Calculated properties

Compound	Space group	System	Functional	Remark	Result	expt.
C22H12S4	P-1, No. 2	-	rVV10	doubtful: the cell isn't fully relaxed	atomic volume 10.8 Å³/atom	volume 10.92 Å³/atom (93 K, diffraction)
CuHgLiS4Si	I-4, No. 82	-	LDA	-	minimum optical phonon frequency ω_min at the Γ point (imaginary modes negative) 42.18 1/cm	-
MgRu4Ga3	R-3m	-	PBEsol	-	calculated E_gap 0.00 eV	-
F5GeSb	P1, No. 1	-	OFR2	doubtful: it includes the strain energy of another functional's geometry	E_f -2.12 eV atom⁻¹	-
intermetallic Ti4CrFe3	P4/mmm, No. 123	-	PET-OMat-S (machine-learned potential)	-	minimum optical phonon frequency ω_min at the Γ point (imaginary modes negative) 90.75 1/cm	-
C10H9BrClNO2	P21, No. 4	at 4 GPa	r2SCAN+D3(BJ)	-	calculated Eg (direct) 3.930 eV	-
lanthanum nickel sulfide (La2NiS4)	Fmmm, No. 69	-	r2SCAN	-	net magnetization 0.00 Bohr magnetons per atom	-
intermetallic Fe6CoNi	P-6m2, No. 187	-	r2SCAN	-	E_f 0.12 eV atom⁻¹	-
ordered VRhAs0.75P0.25	Pm, No. 6	on the lattice of Nb4Rh4As3P	HSE06	-	density of states N(E) averaged over approximately EF ± 0.4 eV 0.325 states/eV per atom; electron spin polarization in an energy window around EF -14.19 %; highest spin moment of any atom 2.321 μ_B	-
beryllium manganese sulfide (BeMnS2)	I-42d, No. 122	at 4.5 GPa	LAK	-	atomic volume 17.2 Å³/atom	-
AuBi2FS3	P21/m, No. 11	-	EV93	-	calculated E_gap 0.17 eV	-
intermetallic Sc3IrRhPb	P4mm, No. 99	-	LDA	-	density of states N(E) averaged over approximately EF ± 0.4 eV 0.594 states/eV per atom	-